Simulation summary

compound & space group & case & functional & remark & highest-frequency Γ mode without LO–TO splitting [1/cm] & lab value \\
\hline
KAuCl2 & R-3m & - & PBEsol+D3(BJ) & doubtful: it relaxed to a cell whose proportions differ from the given one's by over 8%; without LO-TO splitting & 340 & - \\
In$_{2}$Al$_{3}$N$_{5}$ & R3m & pressure: 20 GPa & r²SCAN+D4 & without LO-TO splitting & 951 & - \\
YSc$_{2}$AlN$_{4}$ & R-3m & -1.6% isotropic strain within the (10-10) plane & PBEsol & without LO-TO splitting & 679 & - \\
Ga2Al2BSb5 & R3m & - & PBEsol & without LO-TO splitting & 537 & - \\
AgScSO$_{5}$ & C2/c & - & MACE-MPA-0 (machine-learned potential) & without LO-TO splitting & 1049 & - \\
NaK$_{2}$RbCl$_{4}$ & P2/m & - & r2SCAN & without LO-TO splitting & 180 & - \\
Cu$_{2}$Ag & Cmcm & - & PBEsol & without LO-TO splitting & 225 & - \\
SrBaNI & P6$_{3}$mc & - & PET-OMAD-S (machine-learned potential) & without LO-TO splitting & 396 & - \\
Hf$_{2}$TiS$_{4}$Se$_{2}$ & Cm & - & HSE06+D3(BJ) & without LO-TO splitting & 346 & - \\
zircon-type ScVO$_{4}$ & - & pressure: 2 GPa & HSE06 & without LO-TO splitting & 974 & ScVO4 (I41/amd) at ambient pressure: highest zone-centre phonon = 914.2 cm⁻¹ (powder, Raman) \\
InAl$_{2}$AsBi$_{2}$ & P3m1 & with the lattice vectors of InAl$_{2}$AsSb$_{2}$ & r2SCAN & without LO-TO splitting & 327 & - \\
MoPt3Cu2 & P4/mmm & - & EAM (force field) & without LO-TO splitting & 224 & - \\
BaAu$_{2}$P$_{4}$ & I4/mmm & - & vdW-DF-cx & without LO-TO splitting & 454 & - \\
Mo$_{2}$SiP & Pmn2$_{1}$ & - & PET-MAD-S 1.6 (machine-learned potential) & without LO-TO splitting & 435 & - \\
CoW & Pm-3m & - & HSE12s & not the ground state; without LO-TO splitting & 261 & - \\
L12-ordered Pt$_{3}$Ni & - & sheared by +4.5% between the [110] and [001] axes & r2SCAN & without LO-TO splitting & 217 & - \\
MgZn$_{2}$F$_{6}$ & P-31m & - & PBEsol & without LO-TO splitting & 466 & - \\
β-PbO$_{2}$ & P4$_{2}$/mnm & ε_[100] = +0.75%, uniaxial & LDA & doubtful: the cells may differ in a second way, such as a distortion that only some of them made, so their differences needn't come from the stated change; without LO-TO splitting & 660 & unstrained PbO2 (P42/mnm): highest zone-centre phonon = 653 cm⁻¹ (Raman) \\
CsAuMgTe$_{2}$ & Cmme & - & SevenNet-0 (machine-learned potential) & without LO-TO splitting & 241 & - \\
Fe$_{3}$Ga & Immm & uniaxially strained by +2% along [010], zero transverse strain & r2SCAN & without LO-TO splitting & 287 & - \\
MgHg$_{3}$S$_{4}$ & I-42m & - & PBEsol & without LO-TO splitting & 336 & - \\
Ni$_{2}$AgAl$_{3}$ & Cmmm & - & MACE-MPA-0 (machine-learned potential) & without LO-TO splitting & 336 & - \\
RhGe$_{2}$ & I4/mcm & - & r2SCAN & without LO-TO splitting & 271 & - \\
Nb$_{6}$SnBi & Pm-3 & - & PBEsol & without LO-TO splitting & 203 & - \\